Within LDA, SnPtTe4 in P2/m, monoclinic (biaxially strained by -3% in the (010) plane) is found to have a strain energy per atom of 19.08 meV/atom and a half-trace of the in-plane stress tensor (compression negative) of -4.096 GPa.
Within PET-OMAD-S+D3(BJ) (machine-learned potential), β-InSe in P63/mmc is found to have a V/N of 27.5 Å³ per atom.
BaSnO2S in P4/mmm (at 2 GPa) was studied in PBEsol, where its volumetric change equals -1.960 %.
Within r2SCAN, Hf3Bi in P6_3/mmc, hexagonal is found to have a density of states within about 0.2 eV of the Fermi energy of 1.168 states/eV per atom.
hcp Ag in P63/mmc was studied in PBE, where its V/N equals 17.9 Å³ per atom. Experiment gives it a volume of 17.81 Å³/atom (diffraction).
Mn2SeSO8 in Amm2, orthorhombic (without spin polarization) was studied in PBEsol+U, where its V/N equals 10.7 Å³ per atom.
Li2TaNbO6 in C2, monoclinic (ε_[010] = +3.6%, uniaxial) was studied in PBEsol, where its V/N equals 12.3 Å³ per atom.
Ga3PAs2 in P3m1, trigonal was studied in PBEsol, where its CBM effective mass equals 0.03 m_e.
TaV2W3 in Cmmm, orthorhombic (ε_[100] = -0.75%, uniaxial) was studied in LDA, where its distance from V to its farthest first-shell neighbor equals 3.078 angstrom and its average transverse strain equals 0.263 %.
InGa2AlAs4 in Cm, monoclinic was studied in PET-MAD-S 1.6 (machine-learned potential), where its V/N equals 24.2 Å³ per atom.
Within r2SCAN, corundum-type indium sesquioxide is found to have a volumetric mass density of 7.230 g cm⁻³, an average distance from each atom to its closest neighbor of 2.130 angstrom, a lattice parameter a of 5.508 angstrom, a length of lattice vector c of 14.56 angstrom and a smallest separation between any indium atom and another atom of 2.130 angstrom. Experiment gives it a density of 7.31 g/cm³ (rhombohedral) and a = 5.49, c = 14.52 Å (corundum type).
Sn2ZrTiO6 in Pmm2, orthorhombic (ε_[010] = -1.5%, uniaxial) was studied in r2SCAN (remark: doubtful), where its CBM effective mass equals 1.50 m_e.
Within PBEsol, NbRu3O8 in Cmmm, orthorhombic is found to have a V/N of 10.7 Å³ per atom.
fluorite-type cobalt disilicide was studied in r²SCAN+rVV10, where its V/N equals 12.5 Å³ per atom. Experimentally, it has a volume of 12.87 Å³/atom (diffraction).
GaAlNAs in Pmm2 was studied in r2SCAN, where its V/N equals 16.0 Å³ per atom.
BiRuO3 in R3c, rhombohedral was studied in LDA, where its V/N equals 11.6 Å³ per atom.
Within PBE, CaB2SnO6 in R-3 is found to have a CBM effective mass of 0.70 m_e.
Sn5MgO6 in P4mm, tetragonal (at a pressure of 4 GPa) was studied in PBE+D3(BJ) (remark: doubtful: the gap is so narrow that the bands may be crossed or inverted), where its computed bandgap energy equals 0.03 eV.
Within PBE+D3(BJ), Sn2S3Se in P3m1, trigonal is found to have a lattice parameter a of 3.706 angstrom, a length of lattice vector c of 11.68 angstrom, a volumetric mass density of 4.930 g cm⁻³ and an average distance from each atom to its closest neighbor of 2.609 angstrom.
rhombohedral GeSe in R3m was studied in GW (G₀W₀@PBE) (remark: doubtful: the step to a band edge, which was taken from another method's bands, may not hold here), where its computed bandgap energy equals 0.16 eV. Measurements on GeSe (orthorhombic) find a band gap of 1.2 eV (approximate value).
cubic caesium germanium bromide was studied in GW (G₀W₀@PBE), where its computed bandgap energy equals 1.24 eV.
A two-dimensional (2D) nanosheet of HgVSe2S (in the unit cell of HgPSe2S) was studied in PBE, where its computed bandgap energy equals 0.34 eV.
Within PBE, SnGeO4 in Pmn2_1, orthorhombic (biaxially strained by -1.6% in the (001) plane) is found to have a computed bandgap energy of 0.90 eV.
CdSnO2 in P21/m was studied in HSE06@PBE, where its computed smallest direct gap equals 1.758 eV.
Within PBEsol, CoNi3SiGe3 in Pm is found to have a density of states within about 0.2 eV of the Fermi energy of 0.297 states/eV per atom.
SnZrS2Se2 in P-3m1, trigonal was studied in PET-OMat-S+D3(BJ) (machine-learned potential), where its bulk modulus B equals 37 GPa.
Within PBE+D3(BJ), W4Se5S3 in Cm, monoclinic (biaxially strained by -2.4% in the (100) plane) is found to have a distance from W to its farthest first-shell neighbor of 2.527 angstrom and an εzz (z normal to the (100) plane) of 0.893 %.
TaV2CN2 in Amm2, orthorhombic (in the unit cell of TaW2CN2) was studied in PBEsol, where its density of states within about 0.2 eV of the Fermi energy equals 0.693 states/eV per atom.
Within PET-OMat-S (machine-learned potential), V2HfTa2C5 in Immm, orthorhombic (biaxially strained by +1.6% in the (010) plane) is found to have a V/N of 10.9 Å³ per atom.
β-lead difluoride (biaxially strained by -2.4% in the (001) plane) was studied in WC+SOC, where its harmonic mean of the directional hole effective masses equals 3.976 m_e.
Within PBE+D3, CaCd2P2 in P-3m1 (+2% biaxial strain in the (0001) plane, other dimensions held) is found to have a CBM effective mass of 0.10 m_e.
HgCdSeTe in Pmm2, orthorhombic was studied in PBE+D3, where its V/N equals 31.9 Å³ per atom.